Calculated properties

With TASK, we obtain for β-molybdenum monoboride (+0.5% biaxial strain in the (100) plane) a density of states within about 0.2 eV of the Fermi level of 0.410 states/eV per atom and a mean Fermi velocity of 6.205 10⁵ m/s.
With optB88-vdW, we obtain for Zr5N4 (zirconium nitride) [No. 87] a density of states within about 0.2 eV of the Fermi level of 0.466 states/eV per atom.
Calculations on Pb2Si5C [No. 156] (on the lattice of Sn2Si5C) with v2-sregTM yield a density of states within about 0.2 eV of the Fermi level of 0.295 states/eV per atom.
Calculations on Mn6In2N [P4/mmm] with LDA yield a density of states within about 0.2 eV of the Fermi level of 1.245 states/eV per atom, a spin polarisation near the Fermi level of -29.96 % and a largest spin moment on one atom of 3.217 μB.
With LAK, we obtain for Ta4PdCu intermetallic [No. 123] (remark: doubtful) a density of states within about 0.2 eV of the Fermi level of 1.046 states/eV per atom.
With LDA, we obtain for WCo7 intermetallic [No. 225] (+2% biaxial strain in the (001) plane, other dimensions held) a density of states within about 0.2 eV of the Fermi level of 1.168 states/eV per atom, a spin polarisation near the Fermi level of -35.74 %, a largest spin moment on one atom of 1.715 μB, a magnetocrystalline anisotropy (positive for an easy axis) of -0.033 meV/atom, a magnetocrystalline anisotropy per volume (positive for an easy axis) of -0.483 MJ/m³ and an orbital moment of the most magnetic element of 0.052 μB.
Calculations on Sc5PSe4 [No. 87] (at 2 GPa) with PBEsol yield a density of states within about 0.2 eV of the Fermi level of 0.496 states/eV per atom.
Calculations on TiMoCo6 [Fm-3m] with vdW-DF2 yield a density of states within about 0.2 eV of the Fermi level of 1.073 states/eV per atom, a shear modulus (Hill average) of 115.7 GPa, a Young's modulus (Hill average) of 291.8 GPa, an elastic constant C11 of 314.9 GPa, an elastic constant C12 of 148.2 GPa and an elastic constant C44 of 144.1 GPa.
Calculations on NpAl2 intermetallic [No. 227] with PBEsol yield a density of states within about 0.2 eV of the Fermi level of 1.924 states/eV per atom, a spin polarisation near the Fermi level of 69.24 % and a largest spin moment on one atom of 3.799 μB. Experimentally, it has an ordered moment of 1.5 μB (cubic Laves phase (MgCu2 type), for Np, neutron diffraction or Mössbauer).
With r2SCAN, we obtain for AgPbBi2Te4 [P2/m] (at 2 GPa) (remark: doubtful) a density of states within about 0.2 eV of the Fermi level of 0.434 states/eV per atom.
Calculations on Zr2Zn3Al3 [Pmmm] (-0.75% biaxial strain in the (100) plane) with PBEsol yield a density of states within about 0.2 eV of the Fermi level of 0.296 states/eV per atom, an energy relative to the unstrained cell of 1.469 meV/atom and a mean in-plane stress, positive in tension of -1.793 GPa.
With r²SCAN+SOC, we obtain for Ti4W5 intermetallic [No. 139] (+3.6% uniaxial strain along [100]) a density of states within about 0.2 eV of the Fermi level of 1.130 states/eV per atom.
With vdW-DF-C09, we obtain for Zr2IrRu3 [R-3m] a density of states within about 0.2 eV of the Fermi level of 1.125 states/eV per atom.
With LDA, we obtain for KNp2S6 [Immm] a density of states within about 0.2 eV of the Fermi level of 1.534 states/eV per atom, a spin polarisation near the Fermi level of 99.88 % and a largest spin moment on one atom of 3.145 μB.
Calculations on Mn3Ge (manganese germanide) [No. 221] (+3% uniaxial strain along [001]) with r2SCAN yield a density of states within about 0.2 eV of the Fermi level of 0.609 states/eV per atom, a mean Fermi velocity of 2.868 10⁵ m/s, a spin polarisation near the Fermi level of -39.73 % and a largest spin moment on one atom of 3.113 μB. As measured, Mn3Ge (P63/mmc) has an ordered moment of 2.5 μB (for Mn, roughly, at 100 K, by neutron diffraction, on a powder).
With HSE06, we obtain for Co2Pd2Cu3 intermetallic [No. 44] (+2% uniaxial strain along [100]) a density of states within about 0.2 eV of the Fermi level of 0.292 states/eV per atom, a spin polarisation near the Fermi level of -32.13 % and a largest spin moment on one atom of 2.416 μB.
With PBEsol, we obtain for MnCuCoAl intermetallic [No. 216] a density of states within about 0.2 eV of the Fermi level of 0.685 states/eV per atom, a mean Fermi velocity of 4.131 10⁵ m/s, a spin polarisation near the Fermi level of -25.34 %, a shear modulus (Hill average) of 61.19 GPa, a Young's modulus (Hill average) of 163.3 GPa and an elastic constant C11 of 187.4 GPa.
With PBEsol, we obtain for Fe4Co2PtNi3 intermetallic [No. 38] (at 9 GPa) a density of states within about 0.2 eV of the Fermi level of 0.828 states/eV per atom, a spin polarisation near the Fermi level of -27.90 % and a largest spin moment on one atom of 2.618 μB.
With WC, we obtain for Sc4O [Cmce] a density of states within about 0.2 eV of the Fermi level of 1.678 states/eV per atom.
Calculations on Ni3Li intermetallic [No. 25] with PBEsol yield a density of states within about 0.2 eV of the Fermi level of 1.167 states/eV per atom, a mean Fermi velocity of 1.985 10⁵ m/s, a spin polarisation near the Fermi level of -58.62 %, a shear modulus (Hill average) of 64.02 GPa, a Young's modulus (Hill average) of 168.2 GPa and a largest spin moment on one atom of 0.478 μB.
With r2SCAN, we obtain for As (arsenic) [No. 221] a density of states within about 0.2 eV of the Fermi level of 0.401 states/eV per atom and a mean Fermi velocity of 16.75 10⁵ m/s.
With PBEsol, we obtain for Pt5Au intermetallic [No. 65] a density of states within about 0.2 eV of the Fermi level of 1.380 states/eV per atom.
With HSE06, we obtain for cubic perovskite strontium ferrate(IV) [No. 221] (-1% biaxial strain in the (111) plane) a density of states within about 0.2 eV of the Fermi level of 0.067 states/eV per atom, a spin polarisation near the Fermi level of 100 % and a largest spin moment on one atom of 3.664 μB. As measured, unstrained SrFeO3 (cubic perovskite, Pm-3m) has an ordered moment of 2.7 μB (for Fe, 77 K, stoichiometric, helical order).
Calculations on FeAg2CuO4 [P2/m] with TASK yield a density of states within about 0.2 eV of the Fermi level of 0.568 states/eV per atom, a spin polarisation near the Fermi level of 21.25 % and a largest spin moment on one atom of 3.790 μB.